Calculated properties

1. HfSiC2 (R3m), (11-20)-oriented surface, 9.8 Å thick film: PBEsol surface energy 1.55 J m-2
2. Ga2Al2P3As (Pmm2): PBE calculated electronic band gap 1.38 eV
3. niobium(IV) carbide (F-43m), Sb(Nb) defect, 1 out of 16: PET-OMAD-S (machine-learned potential) substitution energy 3.23 eV
4. GeSb2Se2Te2 (R3m), two-dimensional crystal, 2L: rVV10 average nearest-neighbor distance ⟨d_NN⟩ 2.934 Å, out-of-plane distance between the outermost atoms 24.68 Å, mean interlayer spacing ⟨d⟩ 13.75 Å
5. NaLi3Al4O8 (C2): PBEsol bulk modulus 91 GPa
6. Nb2WCN2 (Amm2): PBE density of states N(E) averaged over approximately E_F ± 0.2 eV 0.120 states/eV per atom
7. Tl2Ti2AsPSe10 (Cm), two-dimensional crystal, 1 ML: rev-vdW-DF2 CBM depth below vacuum 4.92 eV
8. ordered Si1.5Ge0.5C (I-4m2), (1 0 0)-oriented surface, 8.1 Å thick film: r²SCAN surface energy 1.36 J m-2
9. ordered W0.5Mo0.5Si2 (Cmme), V(Si)^× defect (next to 1 Mo, 5 Si and 4 W), pure-element reservoirs, 36-atom supercell: r²SCAN (remark: doubtful: it includes the strain energy of another functional's geometry) E_form 2.97 eV
10. NaGaSe2 (I4/mcm), Na(Ga)^× defect, 32 atoms per supercell: r²SCAN (remark: doubtful: the moment doesn't fit the electron count, so bands are partly filled on this k-mesh) net spin magnetisation per cell 1.105 μB, maximum local spin moment 0.124 μB
11. Ga2AlAs3 (Cm), V(As)^× defect (next to 1 Al and 3 Ga), pure-element reservoirs, 30-atom supercell: LDA (remark: doubtful: it includes the strain energy of another functional's geometry) E_form 3.74 eV
12. GeSi7C8 (R3m), N substituting for C (site 2 of 8), 12.5% N: r²SCAN cell length a 3.095 Å, cell parameter along the c axis 60.50 Å, average nearest-neighbor distance at the 4-coordinate dopant site 1.917 Å, ΔV_atom/V_atom -0.664 %
13. MgHf2N3I (P4/mmm), N(i)^× defect, 28 atoms per supercell: r²SCAN max. displacement of host atoms 0.457 Å
14. AlIn7P3As2Sb3 (Pm): r²SCAN average distance between In and its 4 nearest neighbours 2.678 Å, average distance between Al and its 4 nearest neighbours 2.573 Å
15. Si2GeN4 (P21/m): PBE calculated minimum direct band gap 3.856 eV
16. L11 PtCu (R-3m), (10-10)-oriented surface, 6.3 Å thick film: EAM (force field) surface energy 2.58 J m-2
17. ordered Ge0.5Si0.5O2 (I41md), In(Ge) defect, 1 out of 6: PBE calculated widest DOS gap near the Fermi level E_F 2.755 eV, calculated E_LUMO − E_HOMO 0.000 eV
18. Cs5RbCl6 (P-3m1): HSE06@PBE calculated widest DOS gap near the Fermi level E_F 6.293 eV, calculated E_LUMO − E_HOMO 6.293 eV
19. cubic Laves phase ZrNi2, V(Zr)^× defect, Ni-rich limit, 24-atom supercell: MACE-MPA-0 (machine-learned potential) E_form -0.39 eV
20. zincblende cadmium(II) sulfide (F-43m), (1 1 0)-oriented surface, 12.6 Å thick film: HSE06@PBE calculated electronic band gap 2.29 eV; vs lab value: bulk CdS (zincblende, F-43m): band gap 2.4 eV (300 K, direct)
21. CuAlCr4S8 (I-4m2): HSE06 calculated widest DOS gap near the Fermi level E_F 1.535 eV, calculated E_LUMO − E_HOMO 1.535 eV, maximum local spin moment 2.830 μB; vs lab value: CuAlCr4S8 (orthorhombic distorted breathing pyrochlore, Imm2): ordered moment 2.2 μB (for Cr, 2 K, powder neutron diffraction)
22. Pb2HfTiO6 (Pmm2), neutral Pb interstitial, 30-atom cell, from the pure elements: AM05 (remark: doubtful: it includes the strain energy of another functional's geometry) E_form 6.69 eV
23. strontia, thin (001)-oriented layer, approx. thickness 13 Å, Mn instead of the outermost Sr: PBEsol CBM depth below vacuum 4.45 eV
24. AlInGa6As8 (Pm): HSE03 calculated electronic band gap 0.77 eV